HgMnSSe (space group Cm)
functional: TPSS
maximum local spin moment: 4.167 Bohr magnetons

Ta3NbC3Si (space group Immm)
functional: DFT (PBE)
ΔE_f: -0.20 eV per atom

Al5PAs3Sb (space group R3m)
functional: DFT (PBEsol)
ΔE_f: -0.37 eV per atom

YMn4As12 (yttrium manganese arsenide) (space group Im-3)
functional: DFT (PBE)
a-axis lattice constant: 8.471 angstrom

La2O3 (lanthanum oxide) (space group P6/mmm), starting from the P-62m structure
functional: DFT (PBEsol)
static k value: 20.1
measured: La2O3 (hexagonal, P-3m1): static permittivity 30

epsilon-FeSi-type NiSi
functional: DFT (PBE)
a-axis lattice constant: 4.523 angstrom
crystal density: 6.230 g/cm3
average distance from each atom to its closest neighbor: 2.369 angstrom
d_min(Si–first shell): 2.369 angstrom
maximum first-shell Si–neighbour separation r_max: 2.452 angstrom
measured: NiSi (B31 (MnP type), Pnma): density 5.86 g/cm³

ScIn2AlO6 (space group Cm), +1% uniaxial strain along [100]
functional: DFT (PBE)
theoretical E_g^dir: 2.089 eV

Sn3Ge3N8 (space group R-3m)
functional: DFT (PBE)
remark: doubtful: the gap is so narrow that the bands may be inverted
hole eff. mass (directional harmonic avg.): 0.712 m0

Sn2SSe (space group R-3m)
functional: r2SCAN meta-GGA
ΔE_f: -0.40 eV per atom

hexagonal CrSi2, [0001] axis strained uniaxially by +3%
functional: SevenNet-0 (machine-learned potential)
remark: without LO-TO splitting
highest optical phonon frequency at Γ: 333 cm⁻¹
measured: unstrained CrSi2 (P6422): highest zone-centre phonon 456 cm⁻¹ (single crystal, 295 K, circularly polarised Raman)

Cd2Sb2Te5 (space group P-3m1), [11-20] axis strained uniaxially by +2.25%
functional: DFT-LDA
average volume per atom: 29.2 A^3/atom

Ge2ScSbTe5 (space group Cm)
functional: HSE06 hybrid DFT
theoretical E_gap: 0.57 eV

In2Ga2PSb3 (space group P3m1)
functional: PET-OMAD-S (machine-learned potential)
average volume per atom: 29.1 A^3/atom

rh-In2O3, shear strain of +3% between the [1-100] and [0001] directions
functional: r2SCAN meta-GGA
average distance from each atom to its closest neighbor: 2.123 angstrom
d_min(In–first shell): 2.119 angstrom
maximum first-shell In–neighbour separation r_max: 2.287 angstrom

Zr4Hf3N7 (space group C2/m), +1% biaxial strain in the (001) plane
functional: r2SCAN meta-GGA
electronic DOS in a window of about ±0.4 eV centered on the Fermi energy: 0.289 states/eV per atom
strain energy per atom: 3.591 meV atom⁻¹
mean in-plane stress (negative in compression): 4.985 GPa

Mn3HgSeSTe2 (space group P3m1)
functional: MACE-MPA-0 (machine-learned potential)
average volume per atom: 29.8 A^3/atom

CuPt-ordered Ga2PAs, [11-20] axis strained uniaxially by +1.5%
functional: GFN1-xTB (tight binding)
average volume per atom: 23.3 A^3/atom

Cu2GaAlO4 (copper gallium aluminum oxide) (space group P2/m)
functional: SevenNet-0 (machine-learned potential)
compression modulus: 163 GPa

Ga2AlP2Sb (space group Imm2)
functional: CHGNet 0.3.0 (machine-learned potential)
average volume per atom: 23.2 A^3/atom

intermetallic Al2MnCo (space group P4/mmm)
functional: DFT (PBEsol)
electronic DOS in a window of about ±0.2 eV centered on the Fermi energy: 0.442 states/eV per atom
avg. Fermi velocity v_F: 3.937 10⁵ m/s
spin polarisation in the vicinity of the Fermi level: -7.13 %
maximum local spin moment: 2.245 Bohr magnetons

BaSrFeBiO6 (space group F-43m)
functional: DFT (PBEsol)
remark: not the ground state
maximum local spin moment: 2.511 Bohr magnetons

Al4TeSeS2 (space group P3m1)
functional: r²SCAN+D3(BJ)+SOC
average volume per atom: 24.7 A^3/atom

AlBi2FeO6 (aluminum bismuth iron oxide) (space group R3)
functional: DFT (PBE)
remark: doubtful
hole eff. mass (directional harmonic avg.): 4.684 m0

BaH2 (barium hydride) (space group P4_2/mnm)
functional: PBE+D3(BJ)
remark: doubtful: it includes the strain energy of another functional's geometry
total-energy difference E − E_P63/mmc: 176.1 meV atom⁻¹